Computed values

When Be2Zn3S3Se2 (R3m) (-0.75% biaxial strain in the (0001) plane) is calculated with GGA-PBEsol, the unit-cell edge length a is 3.692 Å, the lattice parameter c is 46.19 Å, the D_calc is 4.279 g/cm3, the average distance from each atom to its closest neighbor is 2.255 Å, the minimum distance from S to its nearest neighbors is 2.215 Å and the distance from sulfur to the furthest atom in its first coordination sphere is 2.317 Å.

When CoHfSi (F-43m) (ε_biax = -0.75% in the (110) plane) is calculated with LDA, the total magnetic moment per atom is 0.16 μ_B/atom.

We ran MACE-MPA-0 (machine-learned potential) on Ti3ZrHf2N6 (Cm) and found that its average volume per atom is 10.9 Å³/atom.

When Ti2N2O (Cmc21) is calculated with GGA-PBEsol (remark: doubtful: it includes the strain energy of another functional's geometry), the enthalpy of formation is -1.84 eV/atom.

When NbLaBa2O6 (C2/m) is calculated with GW (G0W0 from PBE), the calculated Eg is 4.50 eV.

When CoMo3 (Cmmm) is calculated with GGA-PBE, the density of states within about 0.2 eV of the Fermi energy is 0.707 states/eV per atom and the Fermi-surface average of vF is 4.347 10⁵ m/s.

When Ga4P3As (P-4m2) (ε_biax = -2.4% in the (001) plane) is calculated with LDA, the elastic strain energy is 10.90 meV per atom and the average in-plane stress (σxx + σyy)/2 (tensile > 0) is -3.648 GPa.

We ran GGA-PBE on akimotoite (MgSiO3) and found that its calculated minimum direct band gap is 6.242 eV. Experimentally, MgSiO3 (enstatite, Pbca) has a band gap of 8.8 eV (300 K, normal-incidence specular reflectance).

When MnSr2S4 (I4/mmm) (ε_biax = +3.6% in the (001) plane) is calculated with GGA-PBEsol, the unit-cell edge length a is 4.700 Å, the lattice parameter c is 14.40 Å, the D_calc is 3.741 g/cm3, the average distance from each atom to its closest neighbor is 2.494 Å, the minimum distance from Sr to its nearest neighbors is 2.884 Å and the distance from strontium to the furthest atom in its first coordination sphere is 3.341 Å.

We ran PBE+D3 on AlIn4As5 (I-4m2) and found that its calculated Eg is 0.00 eV.

When Zn2Pb4SeTe5 (Pm) (uniaxial [100] strain of -0.5%) is calculated with PET-OMat-S (machine-learned potential), the average volume per atom is 34.4 Å³/atom.

When Al4P3As (Amm2) (ε_biax = +1% in the (001) plane) is calculated with PET-MAD-S 1.6 (machine-learned potential), the elastic strain energy is 1.529 meV per atom and the average in-plane stress (σxx + σyy)/2 (tensile > 0) is 1.151 GPa.

When Ga2HgS4 (I-4) (under 2 GPa) is calculated with GLLB-SC, the calculated minimum direct band gap is 2.950 eV. In experiments on Ga2HgS4 (I-4) at ambient pressure, the smallest direct gap is 2.84 eV.

When MoZrLiNaO6 (R3) (constrained to the NaLiTiMoO6 lattice) is calculated with GGA-PBEsol, the frequency of the lowest Γ-point optical mode (negative values denote imaginary frequencies) is 135.6 cm-1 and the mean high-frequency relative permittivity is 5.883.

When HfGeSi2O8 (P3m1) is calculated with revTPSS, the harmonic average of the effective mass of holes over crystal directions is 1.988 m_e.

We ran LDA on InNiCo (P3m1) (ε_biax = +2% in the (0001) plane) and found that its density of states within about 0.2 eV of the Fermi energy is 1.183 states/eV per atom, its spin polarization around the Fermi energy is -49.93 % and its maximum site-projected spin moment is 1.023 Bohr magnetons.

When SnCO4 (Cc) (ε_biax = -2% in the (001) plane) is calculated with HSE06@PBE, the calculated minimum direct band gap is 4.375 eV.

We ran HSE06@PBE on cubic perovskite SnPbO3 (under 9 GPa) and found that its calculated Eg is 3.61 eV. When SnPbO3 (Fd-3m) at ambient pressure is measured, the band gap is 2.8 eV (powder, UV-vis diffuse reflectance).

We ran MACE-MPA-0 (machine-learned potential) on Sc2GaInN4 (P3m1) (ordered P3m1 structure with 10% unlike-atom pairs) and found that its average volume per atom is 14.2 Å³/atom.

We ran GGA-PBEsol on PbTi3 (P63/mmc) (ε_biax = +2.4% in the (0001) plane) and found that its density of states within about 0.2 eV of the Fermi energy is 1.226 states/eV per atom, its elastic strain energy is 11.78 meV per atom and its average in-plane stress (σxx + σyy)/2 (tensile > 0) is 4.397 GPa.

We ran GGA-PBE on Ni2CoMn (Pmmm) and found that its total magnetic moment per atom is 0.00 μ_B/atom.

We ran CHGNet 0.3.0+D3(BJ) (machine-learned potential) on In2Ba3O6 (I4/mmm) and found that its average volume per atom is 17.7 Å³/atom. As measured, it has a volume of 17.29 Å³/atom (diffraction).

When PtSnS3Se (P3m1) (ε_biax = +1.6% in the (0001) plane) is calculated with HSE06@PBE, the calculated minimum direct band gap is 1.731 eV.

We ran PET-OMat-S (machine-learned potential) on Mg2LuB6 (Cmmm) and found that its enthalpy of formation is -0.31 eV/atom.